DFT results

[DFT (r2SCAN)] zircon-type ScVO4 (space group I41/amd): mean κ_lat (T = 300 K) = 4.325 W m⁻¹ K⁻¹, in-plane (⊥ c) lattice thermal conductivity at 300 K = 4.433 W m⁻¹ K⁻¹, c-axis phonon thermal conductivity κ_ph at T = 300 K = 4.109 W m⁻¹ K⁻¹, average lattice thermal conductivity of the isotopically pure crystal at 300 K = 4.329 W m⁻¹ K⁻¹
[DFT (PBEsol)] 2H delafossite GaCuO2: mean κ_lat (T = 300 K) = 28.38 W m⁻¹ K⁻¹, in-plane (⊥ c) lattice thermal conductivity at 300 K = 21.75 W m⁻¹ K⁻¹, c-axis phonon thermal conductivity κ_ph at T = 300 K = 41.66 W m⁻¹ K⁻¹, average lattice thermal conductivity of the isotopically pure crystal at 300 K = 28.92 W m⁻¹ K⁻¹
[PET-OMat-S (machine-learned potential)] In2GaP3 (space group I-4m2, tetragonal), at 4 GPa: mean κ_lat (T = 300 K) = 35.66 W m⁻¹ K⁻¹, in-plane (⊥ c) lattice thermal conductivity at 300 K = 39.57 W m⁻¹ K⁻¹, average lattice thermal conductivity of the isotopically pure crystal at 300 K = 36.33 W m⁻¹ K⁻¹
[PET-OMat-S (machine-learned potential)] SnSi7 (space group I-42m), at 1 GPa: mean κ_lat (T = 300 K) = 36.99 W m⁻¹ K⁻¹, in-plane (⊥ c) lattice thermal conductivity at 300 K = 39.34 W m⁻¹ K⁻¹, c-axis phonon thermal conductivity κ_ph at T = 300 K = 32.30 W m⁻¹ K⁻¹, average lattice thermal conductivity of the isotopically pure crystal at 300 K = 40.19 W m⁻¹ K⁻¹
[PET-OMAD-S+D3(BJ) (machine-learned potential)] Li3As (space group Pm-3n): mean κ_lat (T = 300 K) = 12.08 W m⁻¹ K⁻¹, average lattice thermal conductivity of the isotopically pure crystal at 300 K = 12.84 W m⁻¹ K⁻¹
[PET-OMat-S (machine-learned potential)] β-silicon nitride: mean κ_lat (T = 300 K) = 151.4 W m⁻¹ K⁻¹, in-plane (⊥ c) lattice thermal conductivity at 300 K = 106.5 W m⁻¹ K⁻¹, c-axis phonon thermal conductivity κ_ph at T = 300 K = 241.3 W m⁻¹ K⁻¹, average lattice thermal conductivity of the isotopically pure crystal at 300 K = 158.2 W m⁻¹ K⁻¹; vs measured: thermal conductivity = 0.3 W/(cm K) (β, ceramic, 298 K, hot-pressed), thermal conductivity = 69 W/(m K) (in the basal plane, 300 K), thermal conductivity = 180 W/(m K) (β, along c, individual grain in sintered ceramic, thermoreflectance microscopy)
[DFT (PBEsol)] zinc blende cadmium sulfide: mean κ_lat (T = 300 K) = 16.06 W m⁻¹ K⁻¹, average lattice thermal conductivity of the isotopically pure crystal at 300 K = 16.94 W m⁻¹ K⁻¹; vs measured: CdS (P63mc): thermal conductivity = 15.9 W/(m K) (287 K)
[PET-OMAD-S (machine-learned potential)] stannite Cu2HgSiTe4: mean κ_lat (T = 300 K) = 2.145 W m⁻¹ K⁻¹, in-plane (⊥ c) lattice thermal conductivity at 300 K = 2.301 W m⁻¹ K⁻¹, c-axis phonon thermal conductivity κ_ph at T = 300 K = 1.833 W m⁻¹ K⁻¹, average lattice thermal conductivity of the isotopically pure crystal at 300 K = 2.162 W m⁻¹ K⁻¹
[PET-OMAD-S+D3(BJ) (machine-learned potential)] Mg2STe (space group I-42d, tetragonal), at 2 GPa: mean κ_lat (T = 300 K) = 3.407 W m⁻¹ K⁻¹, in-plane (⊥ c) lattice thermal conductivity at 300 K = 3.514 W m⁻¹ K⁻¹, c-axis phonon thermal conductivity κ_ph at T = 300 K = 3.193 W m⁻¹ K⁻¹, average lattice thermal conductivity of the isotopically pure crystal at 300 K = 3.468 W m⁻¹ K⁻¹
[DFT (r2SCAN)] BaTe (barium telluride) (space group Pm-3m, cubic), at 6 GPa (remark: doubtful: two programs disagree under PBEsol): mean κ_lat (T = 300 K) = 5.480 W m⁻¹ K⁻¹, average lattice thermal conductivity of the isotopically pure crystal at 300 K = 5.599 W m⁻¹ K⁻¹
[DFT (PBEsol)] AgIn2SbS2 (space group I-4m2, tetragonal): mean κ_lat (T = 300 K) = 1.558 W m⁻¹ K⁻¹, in-plane (⊥ c) lattice thermal conductivity at 300 K = 1.931 W m⁻¹ K⁻¹, average lattice thermal conductivity of the isotopically pure crystal at 300 K = 1.560 W m⁻¹ K⁻¹, lowest zone-center optical phonon frequency (negative if imaginary) = 32.36 cm^-1
[PET-OMat-S (machine-learned potential)] SiGeO4 (space group I41md): mean κ_lat (T = 300 K) = 23.76 W m⁻¹ K⁻¹, in-plane (⊥ c) lattice thermal conductivity at 300 K = 20.39 W m⁻¹ K⁻¹, c-axis phonon thermal conductivity κ_ph at T = 300 K = 30.49 W m⁻¹ K⁻¹, average lattice thermal conductivity of the isotopically pure crystal at 300 K = 24.41 W m⁻¹ K⁻¹
[r²SCAN+D3(BJ)] 3R-gallium selenide: mean κ_lat (T = 300 K) = 18.76 W m⁻¹ K⁻¹, in-plane (⊥ c) lattice thermal conductivity at 300 K = 27.14 W m⁻¹ K⁻¹, c-axis phonon thermal conductivity κ_ph at T = 300 K = 1.984 W m⁻¹ K⁻¹, average lattice thermal conductivity of the isotopically pure crystal at 300 K = 19.77 W m⁻¹ K⁻¹; vs measured: GaSe (P-6m2): thermal conductivity = 16.2 W/(m K) (single crystal, in the basal plane, 300 K, read from curves of Guseinov & Rasulov 1966), thermal conductivity = 2 W/(m K) (single crystal, along c, 300 K, read from curves of Guseinov & Rasulov 1966)
[PET-OMat-S (machine-learned potential)] B3P2Sb (space group P3m1, trigonal), -0.5% biaxial strain in the (0001) plane: mean κ_lat (T = 300 K) = 118.8 W m⁻¹ K⁻¹, in-plane (⊥ c) lattice thermal conductivity at 300 K = 146.9 W m⁻¹ K⁻¹, c-axis phonon thermal conductivity κ_ph at T = 300 K = 62.78 W m⁻¹ K⁻¹, average lattice thermal conductivity of the isotopically pure crystal at 300 K = 133.9 W m⁻¹ K⁻¹
[PET-OMAD-S (machine-learned potential)] Be8Se7O (space group P3m1, trigonal): mean κ_lat (T = 300 K) = 20.85 W m⁻¹ K⁻¹, in-plane (⊥ c) lattice thermal conductivity at 300 K = 19.68 W m⁻¹ K⁻¹, c-axis phonon thermal conductivity κ_ph at T = 300 K = 23.18 W m⁻¹ K⁻¹, average lattice thermal conductivity of the isotopically pure crystal at 300 K = 23.45 W m⁻¹ K⁻¹
[DFT (r2SCAN)] NaCaAs (space group F-43m): mean κ_lat (T = 300 K) = 7.595 W m⁻¹ K⁻¹, average lattice thermal conductivity of the isotopically pure crystal at 300 K = 7.647 W m⁻¹ K⁻¹
[DFT (r2SCAN)] tetragonal zircon bismuth vanadate (space group I4_1/amd, tetragonal): mean κ_lat (T = 300 K) = 2.237 W m⁻¹ K⁻¹, in-plane (⊥ c) lattice thermal conductivity at 300 K = 1.886 W m⁻¹ K⁻¹, c-axis phonon thermal conductivity κ_ph at T = 300 K = 2.941 W m⁻¹ K⁻¹, average lattice thermal conductivity of the isotopically pure crystal at 300 K = 2.238 W m⁻¹ K⁻¹; vs measured: BiVO4 (C2/c): thermal conductivity = 1.74 W/(m K) (polycrystal, 96% dense, 295 K, laser flash diffusivity with DSC heat capacity)
[PET-MAD-S 1.6 (machine-learned potential)] ilmenite-type zinc metasilicate (space group R-3, rhombohedral): mean κ_lat (T = 300 K) = 11.55 W m⁻¹ K⁻¹, in-plane (⊥ c) lattice thermal conductivity at 300 K = 12.61 W m⁻¹ K⁻¹, c-axis phonon thermal conductivity κ_ph at T = 300 K = 9.424 W m⁻¹ K⁻¹, average lattice thermal conductivity of the isotopically pure crystal at 300 K = 11.86 W m⁻¹ K⁻¹
[DFT (r2SCAN)] NaSrSCl (space group R3m, rhombohedral): mean κ_lat (T = 300 K) = 2.245 W m⁻¹ K⁻¹, in-plane (⊥ c) lattice thermal conductivity at 300 K = 2.721 W m⁻¹ K⁻¹, c-axis phonon thermal conductivity κ_ph at T = 300 K = 1.291 W m⁻¹ K⁻¹, average lattice thermal conductivity of the isotopically pure crystal at 300 K = 2.256 W m⁻¹ K⁻¹
[PET-MAD-S 1.6+D3(BJ) (machine-learned potential)] Al2S3 (aluminum sulfide) (space group R-3, rhombohedral): mean κ_lat (T = 300 K) = 7.538 W m⁻¹ K⁻¹, in-plane (⊥ c) lattice thermal conductivity at 300 K = 8.314 W m⁻¹ K⁻¹, c-axis phonon thermal conductivity κ_ph at T = 300 K = 5.988 W m⁻¹ K⁻¹, average lattice thermal conductivity of the isotopically pure crystal at 300 K = 7.562 W m⁻¹ K⁻¹
[DFT (PBEsol)] InGa2PBi2 (space group I-4m2, tetragonal) (remark: doubtful; metallic, and in good metals electrons carry most of the heat; the lattice part leaves out scattering by electrons, so may be too high): mean κ_lat (T = 300 K) = 1.482 W m⁻¹ K⁻¹, c-axis phonon thermal conductivity κ_ph at T = 300 K = 0.952 W m⁻¹ K⁻¹, average lattice thermal conductivity of the isotopically pure crystal at 300 K = 1.485 W m⁻¹ K⁻¹
[DFT (PBEsol)] zincite (zinc oxide): mean κ_lat (T = 300 K) = 47.98 W m⁻¹ K⁻¹, in-plane (⊥ c) lattice thermal conductivity at 300 K = 46.34 W m⁻¹ K⁻¹, c-axis phonon thermal conductivity κ_ph at T = 300 K = 51.23 W m⁻¹ K⁻¹, average lattice thermal conductivity of the isotopically pure crystal at 300 K = 53.07 W m⁻¹ K⁻¹; vs measured: thermal conductivity = 0.6 W/(cm K), thermal conductivity = 60 W/(m K) (wurtzite, in the basal plane), thermal conductivity = 54 W/(m K) (single crystal, along c, 300 K)
[PET-OMat-S (machine-learned potential)] GaAl2BN4 (space group I-4, tetragonal), at 2 GPa: mean κ_lat (T = 300 K) = 59.51 W m⁻¹ K⁻¹, in-plane (⊥ c) lattice thermal conductivity at 300 K = 63.79 W m⁻¹ K⁻¹, c-axis phonon thermal conductivity κ_ph at T = 300 K = 50.94 W m⁻¹ K⁻¹, average lattice thermal conductivity of the isotopically pure crystal at 300 K = 63.05 W m⁻¹ K⁻¹
[DFT (PBEsol)] Cd2HgSeTe2 (space group Imm2, orthorhombic) (remark: doubtful: two programs disagree under PBEsol): mean κ_lat (T = 300 K) = 1.533 W m⁻¹ K⁻¹, average lattice thermal conductivity of the isotopically pure crystal at 300 K = 1.540 W m⁻¹ K⁻¹
[PET-OMat-S+D3(BJ) (machine-learned potential)] GaAl5Sb6 (space group P3m1, trigonal): mean κ_lat (T = 300 K) = 27.48 W m⁻¹ K⁻¹, in-plane (⊥ c) lattice thermal conductivity at 300 K = 28.90 W m⁻¹ K⁻¹, c-axis phonon thermal conductivity κ_ph at T = 300 K = 24.65 W m⁻¹ K⁻¹, average lattice thermal conductivity of the isotopically pure crystal at 300 K = 27.96 W m⁻¹ K⁻¹
[DFT (r2SCAN)] tetragonal LaVO4 (space group I41/amd): mean κ_lat (T = 300 K) = 8.061 W m⁻¹ K⁻¹, in-plane (⊥ c) lattice thermal conductivity at 300 K = 7.140 W m⁻¹ K⁻¹, c-axis phonon thermal conductivity κ_ph at T = 300 K = 9.903 W m⁻¹ K⁻¹, average lattice thermal conductivity of the isotopically pure crystal at 300 K = 8.068 W m⁻¹ K⁻¹
[PET-OMat-S+D3(BJ) (machine-learned potential)] YAgTe2 (space group P2/m, monoclinic) (remark: doubtful): mean κ_lat (T = 300 K) = 0.799 W m⁻¹ K⁻¹, average lattice thermal conductivity of the isotopically pure crystal at 300 K = 0.800 W m⁻¹ K⁻¹
[PET-MAD-S 1.6 (machine-learned potential)] Na2WO4 (sodium tungstate) (space group Fd-3m, cubic): mean κ_lat (T = 300 K) = 2.437 W m⁻¹ K⁻¹, average lattice thermal conductivity of the isotopically pure crystal at 300 K = 2.461 W m⁻¹ K⁻¹
[DFT (PBEsol)] Bi2O2Se (space group I4/mmm) (remark: doubtful: two programs disagree under PBEsol): mean κ_lat (T = 300 K) = 2.813 W m⁻¹ K⁻¹, in-plane (⊥ c) lattice thermal conductivity at 300 K = 3.421 W m⁻¹ K⁻¹, c-axis phonon thermal conductivity κ_ph at T = 300 K = 1.598 W m⁻¹ K⁻¹, average lattice thermal conductivity of the isotopically pure crystal at 300 K = 2.833 W m⁻¹ K⁻¹; vs measured: thermal conductivity = 1 W/(m K) (polycrystal, 295 K, measured total), thermal conductivity = 1.74 W/(m K) (single crystal, in the basal plane, 300 K, frequency-domain thermoreflectance), thermal conductivity = 0.92 W/(m K) (single crystal, along c, 300 K, frequency-domain thermoreflectance)
[DFT (r2SCAN)] zinc blende beryllium oxide: mean κ_lat (T = 300 K) = 423.4 W m⁻¹ K⁻¹, average lattice thermal conductivity of the isotopically pure crystal at 300 K = 435.5 W m⁻¹ K⁻¹; vs measured: BeO (P63mc): thermal conductivity = 270 W/(m K) (ceramic, 323 K, 99.5% BeO)
[PET-OMat-S (machine-learned potential)] AlAs (aluminum arsenide) (space group P4_2/mnm, tetragonal), -1.2% uniaxial strain along [110]: mean κ_lat (T = 300 K) = 24.70 W m⁻¹ K⁻¹, in-plane (⊥ c) lattice thermal conductivity at 300 K = 20.60 W m⁻¹ K⁻¹, c-axis phonon thermal conductivity κ_ph at T = 300 K = 32.90 W m⁻¹ K⁻¹, average lattice thermal conductivity of the isotopically pure crystal at 300 K = 24.70 W m⁻¹ K⁻¹; vs measured: unstrained AlAs (F-43m): thermal conductivity = 0.8 W/(cm K), or 80 W/(m K) (300 K); unstrained AlAs (zincblende, F-43m): thermal conductivity = 0.8 W/(cm K)
[DFT (r2SCAN)] RbLiZnO2 (space group P3m1, trigonal): mean κ_lat (T = 300 K) = 5.430 W m⁻¹ K⁻¹, in-plane (⊥ c) lattice thermal conductivity at 300 K = 5.971 W m⁻¹ K⁻¹, c-axis phonon thermal conductivity κ_ph at T = 300 K = 4.348 W m⁻¹ K⁻¹, average lattice thermal conductivity of the isotopically pure crystal at 300 K = 5.504 W m⁻¹ K⁻¹